First-principles data

| Formula | Space group | System | experiment | Method | Result |
|---|---|---|---|---|---|
| SnGeO4 | I41md | - | - | PBEsol | theoretical band gap 1.03 eV |
| Pd (palladium) | Fm-3m | - | volume 14.75 Å³/atom (diffraction) | LDA | volume 14.1 Å³ per atom |
| Cs2BaPbCl6 | P4/mmm | - | - | MACE-MPA-0+D3(BJ) (machine-learned potential) | volume 39.9 Å³ per atom |
| VO2 | I4/mmm | +1% biaxial strain in the (100) plane | unstrained VO2 (P21/c): density 4.65 g/cm³ | r2SCAN | lattice constant c 5.851 Å; density 1.977 g/cm³; mean distance to the nearest neighbour 1.769 Å; shortest distance from V to its first shell of neighbours 1.767 Å; longest distance from V to its first shell of neighbours 1.775 Å; strain normal to the (100) plane -2.818 % |